beta-Sn (space group I41/amd) | r2SCAN | V/N: 27.6 Å³/atom; vs experiment: volume 27.06 Å³/atom (298 K, diffraction)
Pd9Mg2Zn intermetallic (space group P-3m1) | r2SCAN | V/N: 15.0 Å³/atom
InAuSn (space group I4/mmm) | PBEsol | V/N: 22.6 Å³/atom
ordered Mo1.5W1.5Pt (space group R32) | AM05 | V/N: 15.2 Å³/atom
CaSe (calcium selenide) (space group P63/mmc) | r2SCAN | V/N: 31.9 Å³/atom
WInO4 (tungsten indium oxide) (space group Cmmm), +2% isotropic strain within the (001) plane | LDA | V/N: 12.1 Å³/atom
K2BaSnI6 (potassium barium tin iodide) (space group R3) | MACE-MPA-0 (machine-learned potential) | V/N: 50.6 Å³/atom
LaAuO2 (lanthanum gold oxide) (space group R-3m), under an applied pressure of 8 GPa | vdW-DF-C09 | V/N: 18.0 Å³/atom